Calculated properties

formula & symmetry & theory & remark & formation enthalpy [eV/atom] & measured \\
\hline
ReNiB2 & Amm2 & TM & - & -0.26 & - \\
YRuIr & Imma & PET-OMAD-S (machine-learned potential) & - & -0.53 & - \\
Sr4Zn3HgAs4 & P1 & HSE06 & - & -0.86 & - \\
NaBiSeTe & R3m & vdW-DF-C09 & - & -0.68 & - \\
FrInSe$_2$ & R-3m & r2SCAN+D3(BJ)-ATM & - & -0.99 & - \\
Ti$_2$N & R-3m & SOGGA & - & -1.42 & Ti2N (P42/mnm): formation enthalpy = -1.373 eV/atom (handbook value quoted as experimental) \\
Sr$_4$Bi$_2$O & I4/mmm & MACE-MPA-0 (machine-learned potential) & - & -1.52 & - \\
CaSnP$_2$ & I-42d & r2SCAN & - & -0.61 & - \\
HfSc2Au & P4/mmm & HSE06 & - & -0.38 & - \\
NaIrSe$_2$ & R-3m & WC & doubtful: it includes the strain energy of another functional's geometry & -0.58 & - \\
ordered LuTlS$_{0.5}$Se$_{1.5}$ & P3m1 & LDA & - & -1.35 & - \\
Zn$_3$Hg$_3$Se$_2$S$_4$ & Cm & PBEsol & - & -0.46 & - \\
HfNbCu & P4/nmm & PET-MAD-S 1.6 (machine-learned potential) & - & -0.10 & - \\
W$_5$TiN$_6$ & P-6m2 & MACE-MPA-0 (machine-learned potential) & - & -0.48 & - \\
Sb$_2$S$_2$Se & R-3m & PET-MAD-S 1.6+D3(BJ) (machine-learned potential) & - & -0.29 & - \\
CsAuS$_3$ & C2/c & HSE06 & - & -0.55 & - \\
Ag$_4$CuAu$_3$Sb$_4$ & I-42m & PET-MAD-S 1.6 (machine-learned potential) & - & 0.09 & - \\
CsVOBr$_4$ & C2 & r2SCAN+D3(BJ)-ATM & doubtful: it includes the strain energy of another functional's geometry & -1.69 & - \\
Ti$_2$RhPtIn$_2$ & P-6m2 & HSE06 & - & -0.64 & - \\
Ba$_2$AlNbO$_6$ & P4/mmm & r2SCAN & - & -3.17 & - \\
Al2Ni3In & R-3m & PBEsol & - & -0.13 & - \\
MoSiGe & P3$_2$12 & RPA@r2SCAN & - & -0.24 & - \\
PdCuZn & I4mm & AM05 & - & -0.29 & - \\
Cu$_3$AuI$_4$ & P-43m & r2SCAN & - & -0.23 & - \\
HgPbSn$_2$Te$_4$ & P2/m & r2SCAN & - & -0.26 & - \\
K2InBiI4Br2 & P1, triclinic & HSE06 & - & -1.12 & - \\
CaYSe$_2$ & P4/mmm & PBEsol & - & -1.94 & - \\
Ba$_4$MgSe$_5$ & R-3m & PET-OMAD-S (machine-learned potential) & - & -1.82 & - \\
SnPt$_2$S$_2$Se$_4$ & Cm & r2SCAN+SOC & doubtful: it includes the strain energy of another functional's geometry & -0.47 & - \\
InAl$_4$As$_4$Bi & R3m & optB86b-vdW & doubtful: it includes the strain energy of another functional's geometry & -0.27 & - \\
Pd$_3$TeS$_4$Se & R3 & SOGGA & doubtful: it includes the strain energy of another functional's geometry & -0.29 & - \\
TaRuAs & F-43m & LAK & - & -0.53 & - \\